How well do first-principles methods describe AcCl3 (P63/m)?

Density: measured: 4.81 g/cm³ | calculated: r2SCAN+rVV10 4.84 g/cm³; DFT-r2SCAN 4.71 g/cm³; r2SCANh 4.72 g/cm³
Volume: measured: 28.74 Å³/atom (diffraction) | calculated: DFT-PBEsol 28.14 Å³/atom; DFT-r2SCAN 29.38 Å³/atom; r2SCAN+D4 28.59 Å³/atom; r2SCAN+rVV10 28.59 Å³/atom; r2SCANh 29.3 Å³/atom; PET-OMat-S (machine-learned potential) 29.7 Å³/atom
Lattice constant a: measured: 7.63 Å (Y(OH)3 type) | calculated: DFT-r2SCAN 7.71 Å